Calculated properties

DFT (PBEsol) run on ScBi2S4Cl in C2/m, #12 finished: mean atomic volume = 22 Å^3/atom
PET-OMat-S (machine-learned potential) run on CaLaIrNi in Amm2 finished: mean atomic volume = 23 Å^3/atom
MACE-MPA-0 (machine-learned potential) run on inverse spinel dimagnesium titanate in Imma, #74, (010) in-plane biaxial strain of -3% finished: mean atomic volume = 11 Å^3/atom
DFT (PBEsol) run on delta3-molybdenum mononitride, under 15 GPa finished: mean atomic volume = 9 Å^3/atom [measured: MoN (P63mc) at ambient pressure: volume 10.01 Å³/atom (diffraction)]
hybrid DFT (HSE06) run on Ca4AsSe2Cl in I4/mmm, #139 finished: mean atomic volume = 26 Å^3/atom
SevenNet-0 (machine-learned potential) run on BiLi2TlCl6 in R-3, #148 finished: mean atomic volume = 30 Å^3/atom
SevenNet-l3i5 (machine-learned potential) run on MnRu5Sn6 in C2/m finished: mean atomic volume = 20 Å^3/atom
DFT (PBEsol) run on Ta2FeBa3O9 in P-3m1, #164, (0001) in-plane biaxial strain of -3% finished: mean atomic volume = 13 Å^3/atom
vdW-DF-cx run on Mg3Hg3SSe5 in P3m1, #156 finished: mean atomic volume = 28 Å^3/atom
DFT (r2SCAN) run on B3AlAs4 in Amm2, #38 finished: mean atomic volume = 16 Å^3/atom
DFT (r2SCAN) run on CdHgSTe in R3m, #160, (0001) in-plane biaxial strain of +2% finished: mean atomic volume = 31 Å^3/atom
HSEsol+SOC run on Pd2PtCoSi5 in P3m1, #156, +3% axial strain in the [0001] direction finished: mean atomic volume = 15 Å^3/atom
HSE06+D3 run on C2H4S2 in Pna21, #33, under 1.5 GPa finished: mean atomic volume = 12 Å^3/atom
DFT (PBEsol) run on YSO in P1, #1, ordered Cm structure with 64% unlike-atom pairs finished: mean atomic volume = 18 Å^3/atom
DFT (PBEsol) run on NiGeO3 in R32, #155 finished: mean atomic volume = 9 Å^3/atom
PET-OMat-S (machine-learned potential) run on Hg3BeS4 in P-43m, #215, under 1 GPa finished: mean atomic volume = 23 Å^3/atom
MACE-MPA-0 (machine-learned potential) run on Co2Y3Si3 in C2/m, #12 finished: mean atomic volume = 19 Å^3/atom
DFT-LDA run on carbon diselenide in Pa-3, #205, under 2 GPa finished: mean atomic volume = 24 Å^3/atom
HSEsol run on Ta4Ru2NiPdSn4 in I-4 finished: mean atomic volume = 19 Å^3/atom
rVV10 run on C18H8B2N4O4 in P-1, #2, under 2 GPa finished: mean atomic volume = 10 Å^3/atom [measured: C18H8B2N4O4 (P-1) at ambient pressure: volume 11.64 Å³/atom (173 K, diffraction)]
PET-OMAD-S (machine-learned potential) run on Bi3Ag4Cd4Sb in I4mm, #107 finished: mean atomic volume = 23 Å^3/atom
PET-OMat-S (machine-learned potential) run on Ti5Co3 in P4/mmm, at 3 GPa finished: mean atomic volume = 14 Å^3/atom
DFT (PBEsol) run on silver gallium ditelluride in P-4m2, #115 finished: mean atomic volume = 30 Å^3/atom [measured: AgGaTe2 (I-42d): volume 29.51 Å³/atom (diffraction)]
DFT (r2SCAN) run on WSi2C3 in P3m1, #156, under 6 GPa finished: mean atomic volume = 11 Å^3/atom
DFT (r2SCAN) run on K2Sb2SSe3 in P1, #1, under 2 GPa finished: mean atomic volume = 29 Å^3/atom
EAM (force field) run on Mo4WTa5 in P4/mmm, #123 finished: mean atomic volume = 17 Å^3/atom
PET-OMat-S (machine-learned potential) run on Mg2Hg5Te7 in R-3m, #166 finished: mean atomic volume = 29 Å^3/atom
PET-MAD-S 1.6 (machine-learned potential) run on Pd8Zr in I4/mmm, #139, under 2 GPa finished: mean atomic volume = 15 Å^3/atom
r2SCAN+SOC run on Bi2Ti3ScP2 in P3m1, #156, ordered P3m1 structure with 24% unlike-atom pairs finished: mean atomic volume = 20 Å^3/atom
DFT (PBEsol) run on Sr3Si2O7 in I4/mmm finished: mean atomic volume = 11 Å^3/atom
MACE-MPA-0 (machine-learned potential) run on In4AgNi7 in Imm2, #44, under 2.5 GPa finished: mean atomic volume = 15 Å^3/atom
r2SCAN+D3(BJ) run on C23H12F3NO6S4 in P-1, #2, under 2 GPa finished: mean atomic volume = 10 Å^3/atom [measured: C23H12F3NO6S4 (P-1) at ambient pressure: volume 12.19 Å³/atom (300 K, diffraction)]